DFT results

SiH3I (P21/c) by r2SCAN+D4 => average volume per atom 19.6 Å³/atom [expt.: volume 19.59 Å³/atom (diffraction)]
NpCaF6 (P-6m2, no. 187) by r2SCAN meta-GGA => average volume per atom 12.3 Å³/atom
MnLiSi2O6 (P21/c, no. 14) by r2SCAN+U => average volume per atom 10.3 Å³/atom
Na3VO2(HIO6)·5H2O (P-1) by r2SCAN+rVV10 => average volume per atom 9.6 Å³/atom